Within DFT-PBEsol, CaCuH3 in Pm-3m, #221 is found to have a V/N of 9 Å3/atom.

Within DFT-r2SCAN, Ti3SnH in P63/mmc, #194 is found to have a V/N of 14 Å3/atom.

Within DFT-r2SCAN, BaBr2Cl4 in P2/m, #10 is found to have a V/N of 33 Å3/atom.

platinum digermanide in Pa-3, #205 was studied in DFT-r2SCAN, where its V/N equals 19 Å3/atom. In the lab, PtGe2 (Pnnm) shows a volume of 17.39 Å³/atom (diffraction).

Within DFT-r2SCAN, KVTeO6 in C2, #5 is found to have a V/N of 14 Å3/atom.

Within DFT-r2SCAN, K2LiCaAu in P4/nmm, #129 is found to have a V/N of 41 Å3/atom.

LaAgGa in I41md, #109 was studied in DFT-r2SCAN, where its V/N equals 25 Å3/atom.

cubic perovskite SrNbO3 in Pm-3m was studied in DFT-PBE, where its V/N equals 13 Å3/atom. When SrNbO3 (Pnma) is measured, the volume is 13.07 Å³/atom (diffraction).